Within GGA-PBEsol, P1 V1 Zr1 in P6̄2m, no. 189 is found to have an average DOS within approximately ±0.2 eV of the Fermi level of 0.791 states/eV per atom, a spin polarization around the Fermi energy of -18.79 %, a GH of 111.3 GPa, a Hill-averaged Young's modulus of 277.1 GPa, an elastic stiffness coefficient c11 of 313.6 GPa and an elastic stiffness coefficient c12 of 115.7 GPa.
Within GGA-PBEsol, Ge2 Nb1 Ta1 Zr2 in Immm, no. 71 is found to have a Debye temperature ΘD from the average sound velocity of 340.6 K.
Within r²SCAN, CsCuAlF6 in C2 (remark: doubtful: two programs disagree under PBEsol) is found to have a ⟨d⟩ from the Cu site to its 4 NNs of 1.935 Å.
Al2NP in Pmn21 was studied in PET-OMAD-S (machine-learned potential), where its Debye temperature ΘD from the average sound velocity equals 597.4 K.
Within WC, Ca1 Ir2 Sc1 Ta1 in I4̄m2, no. 119 is found to have a mean atomic volume of 21 Å^3/atom.
Within HSE, Cr1 N1 Nb1 in P4/nmm, no. 129 (+2% [001] uniaxial strain, lateral dimensions fixed) is found to have a calculated bandgap of 0.0 eV.
Fe1 Ge1 Ru1 Ti1 in F4̄3m, no. 216 (under uniaxial strain of +3% in the [001] direction) was studied in GGA-PBEsol, where its E_strain equals 10.64 meV atom⁻¹ and its stress along the uniaxial loading direction (positive for tension) equals 8.672 GPa.
Ge1 Sc2 Te1 in P6₃/mmc, no. 194 (under uniaxial strain of +2.4% in the [112̄0] direction) was studied in HSE, where its calculated bandgap equals 0.0 eV.
As1 Rh1 Ti1 in F4̄3m, no. 216 was studied in optB88-vdW, where its mean atomic volume equals 17 Å^3/atom. When As1 Rh1 Ti1 (Pnma) is measured, the volume is 14.88 Å³/atom (diffraction).
Within HSE06+D3(BJ), Mo2 Se6 Ti1 in P3m1, no. 156 is found to have a mean atomic volume of 19 Å^3/atom.
Within r²SCAN, Ga1 Si1 Sr1 in I4₁md, no. 109 is found to have a ρ × λ parallel to the c axis of 20.16 10⁻¹⁶ Ω m².
Within PET-OMat-S (machine-learned potential), Mg1 Y3 in Pm3̄m, no. 221 is found to have a formation energy of 0.0 eV per atom.
Within r²SCAN, Li1 Nb1 S3 in R3c, no. 161 is found to have a density of 3.334 g/cm3, a mean NN distance of 2.349 Å, an a-axis lattice constant of 6.299 Å, a c-axis length of 17.05 Å and a ⟨d⟩ from the S site to its 4 NNs of 2.537 Å.
Sr2Mg3AsP7 in Cm was studied in r²SCAN, where its electron band mass equals 0.43 m0.
Within LDA, Al5 Co1 in Pmmm, no. 47 is found to have an average DOS within approximately ±0.2 eV of the Fermi level of 0.451 states/eV per atom.
Al2 Cu1 Pd1 in P4/mmm, no. 123 (at the lattice parameters of PdCuZn₂) was studied in GGA-PBEsol, where its lowest optical-branch frequency at the BZ center (negative for an imaginary mode) equals 110.2 cm^-1.